{"compound": "SnSc₂S₂Te₂", "space_group": "I4̄m2", "method": "PBE", "density [g/cm³]": 4.666, "mean distance to the nearest neighbour [Å]": 2.707, "lattice constant a [Å]": 5.917, "lattice constant c [Å]": 10.73, "mean distance from the Sc site to its first shell of neighbours [Å]": 2.823}
{"compound": "Li₃PO₄", "space_group": "Pnma", "method": "r2SCAN", "density [g/cm³]": 2.478, "mean distance to the nearest neighbour [Å]": 1.682, "lattice constant a [Å]": 10.41, "lattice constant b [Å]": 6.090, "lattice constant c [Å]": 4.897, "mean distance from the P site to its 4 nearest neighbours [Å]": 1.542, "measured": "density 2.45 g/cm³ (orthorhombic (S1_2)), a = 10.53, b = 6.12, c = 4.93 Å (diffraction, on the paper's own axes)"}
{"compound": "Au₂InSb", "space_group": "P2₁/m", "method": "PBE", "density [g/cm³]": 11.32, "mean distance to the nearest neighbour [Å]": 2.856, "lattice constant a [Å]": 5.695, "lattice constant b [Å]": 5.743, "lattice constant c [Å]": 5.745, "β of the conventional cell [°]": 100.2}
{"compound": "BiI", "space_group": "Fm-3m", "method": "r2SCAN+D3(BJ)", "density [g/cm³]": 7.544, "mean distance to the nearest neighbour [Å]": 3.331, "lattice constant a [Å]": 6.662, "shortest distance from Bi to another atom [Å]": 3.331}
{"compound": "Ca₂TaO₄", "space_group": "Cmce", "method": "r2SCAN", "density [g/cm³]": 5.791, "mean distance to the nearest neighbour [Å]": 2.091, "lattice constant a [Å]": 12.53, "lattice constant b [Å]": 5.449, "lattice constant c [Å]": 5.460, "mean distance from the Ta site to its 6 nearest neighbours [Å]": 2.018}
{"compound": "B20 RuSi", "system": "+2% biaxial strain in the (001) plane", "method": "PBEsol", "density [g/cm³]": 8.153, "mean distance to the nearest neighbour [Å]": 2.389, "shortest distance from Si to its first shell of neighbours [Å]": 2.389, "longest distance from Si to its first shell of neighbours [Å]": 2.984, "strain normal to the (001) plane [%]": -1.981, "measured": "unstrained RuSi (FeSi type, P213): density 8.25 g/cm³"}
{"compound": "TaNb₃As₂N₂", "space_group": "Pmm2", "method": "r2SCAN", "density [g/cm³]": 9.345, "mean distance to the nearest neighbour [Å]": 2.399, "lattice constant a [Å]": 3.124, "lattice constant b [Å]": 3.161, "lattice constant c [Å]": 11.47, "mean distance from the N site to its 6 nearest neighbours [Å]": 2.341}
{"compound": "TaCu", "space_group": "R3̄m", "method": "PBEsol", "density [g/cm³]": 13.48, "mean distance to the nearest neighbour [Å]": 2.760, "lattice constant a [Å]": 2.760, "lattice constant c [Å]": 13.69, "mean distance from the Ta site to its 12 nearest neighbours [Å]": 2.772}
{"compound": "SnGeO₂Te₂", "space_group": "Cmmm", "method": "PBE", "density [g/cm³]": 6.133, "mean distance to the nearest neighbour [Å]": 2.385, "lattice constant a [Å]": 6.867, "lattice constant b [Å]": 11.73, "lattice constant c [Å]": 3.216, "mean distance from the Te site to its 3 nearest neighbours [Å]": 3.145}
{"compound": "Cd₃SSe₂", "space_group": "Cm", "method": "PBE", "density [g/cm³]": 5.108, "mean distance to the nearest neighbour [Å]": 2.618, "lattice constant a [Å]": 7.486, "lattice constant b [Å]": 12.97, "lattice constant c [Å]": 7.489, "β of the conventional cell [°]": 109.4}
{"compound": "Al₃SbAs₂", "space_group": "P3m1", "method": "PBEsol", "density [g/cm³]": 3.907, "lattice constant a [Å]": 4.131, "mean distance from the Al site to its 4 nearest neighbours [Å]": 2.533}
{"compound": "PdNiGeSi", "space_group": "Pm", "method": "PBE", "density [g/cm³]": 7.666, "mean distance to the nearest neighbour [Å]": 2.379, "lattice constant a [Å]": 5.502, "lattice constant b [Å]": 3.461, "lattice constant c [Å]": 6.047, "β of the conventional cell [°]": 90.03}
{"compound": "InNbO₄", "space_group": "Pban", "method": "PBE", "density [g/cm³]": 6.348, "mean distance to the nearest neighbour [Å]": 1.939, "lattice constant a [Å]": 5.088, "lattice constant b [Å]": 5.516, "lattice constant c [Å]": 5.065, "mean distance from the In site to its 4 nearest neighbours [Å]": 2.150}
{"compound": "SnCSi₆", "space_group": "R3m", "method": "PBE", "density [g/cm³]": 3.258, "mean distance to the nearest neighbour [Å]": 2.178, "lattice constant a [Å]": 7.521, "lattice constant c [Å]": 9.340, "mean distance from the C site to its 4 nearest neighbours [Å]": 2.089}
{"compound": "In₇BAs₈", "space_group": "Pmm2", "method": "PBEsol", "density [g/cm³]": 5.612, "mean distance to the nearest neighbour [Å]": 2.492, "lattice constant a [Å]": 4.188, "lattice constant b [Å]": 8.398, "lattice constant c [Å]": 11.89, "mean distance from the B site to its 4 nearest neighbours [Å]": 2.244}
{"compound": "Sc₂InBiO₆", "space_group": "Cm", "method": "PBEsol", "density [g/cm³]": 6.724, "mean distance to the nearest neighbour [Å]": 2.099, "lattice constant a [Å]": 12.78, "lattice constant b [Å]": 3.284, "lattice constant c [Å]": 6.778, "β of the conventional cell [°]": 117.7}